Formula; Symmetry; Case; Theory; Computed Eg^dir [eV]; expt.
wurtzite AlN; P63mc; +2% uniaxial strain along [11-20]; GW (G0W0@PBE); 5.330; unstrained AlN (2H, P63mc): band gap 6.2 eV (direct)
Br2Cl3F3; Cm; -3.6% axial strain in the [010] direction; PBE0; 3.721; -
tungsten disulphide; P63/mmc; biaxially strained by +4.5% in the (0001) plane; GFN1-xTB (tight binding); 1.503; WS2 (P63/mmc): smallest direct gap 1.97 eV (roughly, as the A exciton's energy, at an unstated temperature, by spectroscopic ellipsometry, on exfoliated multilayer flakes)
lithium niobite (LiNbO2); -; biaxially strained by +1% in the (0001) plane; GW (G0W0@PBE); 2.304; -